At the DFT-r2SCAN level, MgV2Rh3 (P4/mmm, #123) (keeping the MgTi2Rh3 lattice) shows a resistivity times mean free path, ρλ (mean over directions) of 16.13 10⁻¹⁶ Ω m², a resistivity times mean free path, ρλ (in the basal plane) of 12.28 10⁻¹⁶ Ω m² and a resistivity times mean free path, ρλ (along c) of 43.33 10⁻¹⁶ Ω m².
At the DFT-HSE06 level, LiSc2NbO6 (R3) (+4.5% biaxial strain in the (0001) plane, other dimensions held) (remark: without LO-TO splitting) shows a highest zone-center phonon frequency of 714 cm⁻¹.
At the MS-B86bl level, CaCdNH (P63mc) shows a computed smallest direct gap of 1.375 eV.
According to MACE-MPA-0 (machine-learned potential), Cs2RbIrCl6 (Fm-3m, #225) has a bulk modulus of 16 GPa.
According to PET-OMat-S (machine-learned potential), Zn3BiI3 (Pm, #6) has a volume of 37.6 Å³ per atom.
According to DFT-r2SCAN, KPtO6I (P312, #149) has a formation energy of -0.81 eV per atom.
At the PET-OMAD-S (machine-learned potential) level, Al2GeTe (I-42d) shows a bulk modulus of 52 GPa.
According to DFT-PBEsol, HfZrCN (P-6m2) has a resistivity at 300 K of 25.7 μΩ cm.
At the MS1 level, L10 NiFe (+2.4% shear, axes [001] and [100]) shows a density of states within about 0.2 eV of the Fermi level of 0.602 states/eV per atom, a mean Fermi velocity of 5.109 10⁵ m/s, a spin polarisation near the Fermi level of -48.59 %, a largest spin moment on one atom of 2.793 μB, an energy relative to the unstrained cell of 1.998 meV/atom and a shear stress of 2.530 GPa. In the lab, unstrained Fe0.5Ni0.5 (alloy, Fm-3m) shows an ordered moment of 2.54 μB (single crystal, for Fe, 300 K, disordered, neutron scattering).
At the DFT-HSE06 level, NaNO3 (R32) shows a computed band gap of 4.98 eV.
At the OFR2 level, InSnSb (P3m1) (+1.5% uniaxial strain along [0001]) shows a density of states within about 0.2 eV of the Fermi level of 0.386 states/eV per atom, a mean Fermi velocity of 8.988 10⁵ m/s and a uniaxial stress, positive in tension of 0.475 GPa.
At the GFN1-xTB (tight binding) level, Al4AsP3 (Amm2) shows a volume of 21.4 Å³ per atom.
According to DFT-r2SCAN, ZrMo2B2 (I4/mmm, #139) has a volume of 12.9 Å³ per atom.
According to r2SCAN+SOC, wolframite InTaO4 (P2/c) (+1% uniaxial strain along [010]) has a volume of 12.1 Å³ per atom. In the lab, unstrained InTaO4 (P2/c) shows a volume of 11.98 Å³/atom (diffraction).
According to DFT-r2SCAN, LiHfPdIn (F-43m, #216) has a volume of 16.9 Å³ per atom.
At the DFT-r2SCAN level, Ga7P3As3Sb (R3m, #160) (+1.2% strain applied along the [0001] axis) shows a lattice constant a of 3.980 Å, a lattice constant c of 69.31 Å, a density of 4.860 g/cm³, a mean distance to the nearest neighbour of 2.420 Å, a shortest distance from Ga to its first shell of neighbours of 2.363 Å and a longest distance from Ga to its first shell of neighbours of 2.657 Å.